Formula & Symmetry & Case & Theory & Cell volume per atom [Å^3/atom] & lab value \\
\hline
MnNiF4 & Cmmm & - & DFT-PBEsol & 11.8 & - \\
ordered PbS0.5Se0.5 & P4/nmm & uniaxial strain ε = -1.6% along [001] & DFT-PBEsol & 26.7 & - \\
Sr2TiCrO6 & P4/mmm & -0.75% biaxial strain parallel to (001) & DFT-PBE & 11.7 & - \\
ordered In0.75Ga0.25Te & I422 & - & PET-OMAD-S (machine-learned potential) & 29.4 & - \\
Ta2NbMoC4 & C2/m & +1.5% biaxial strain parallel to (100) & DFT-PBEsol & 11.0 & - \\
LuWAs3 & R-3c & at 2 gigapascals & DFT-PBEsol & 20.3 & - \\
ordered W0.5Mo0.5GeSi & Amm2 & +1% biaxial strain parallel to (001) & DFT-PBE & 14.7 & - \\
ordered Ag2Sb0.5As0.5 & P4mm & - & DFT-PBE & 20.4 & - \\
La3YO6 & Cm & - & MACE-MPA-0 (machine-learned potential) & 15.9 & - \\
MgSiN2 & R3m & +1.5% biaxial strain in the (0001) plane & rSCAN & 11.0 & - \\
Y4Co16B3C & P-6m2 & - & DFT-PBE & 12.3 & - \\
VRh2Sn & I4/mmm & +1% biaxial strain in the (001) plane & PET-OMat-S (machine-learned potential) & 15.6 & unstrained VRh2Sn (I4/mmm): volume = 15.04 Å³/atom (diffraction) \\
wurtzite AlN & - & -0.5% biaxial strain parallel to (0001) & PET-MAD-S 1.6 (machine-learned potential) & 10.3 & unstrained AlN (P63mc): volume = 10.43 Å³/atom (diffraction) \\
SnPbSi2Ge4 & I-4 & -2% biaxial strain parallel to (001) & DFT-PBEsol & 24.7 & - \\
ordered Ge0.5Si0.5O2 & Imm2 & at 2.5 gigapascals & DFT-PBE & 17.9 & - \\
La2MnAlO6 & P4/mmm & at 4 gigapascals & MACE-MPA-0 (machine-learned potential) & 11.4 & - \\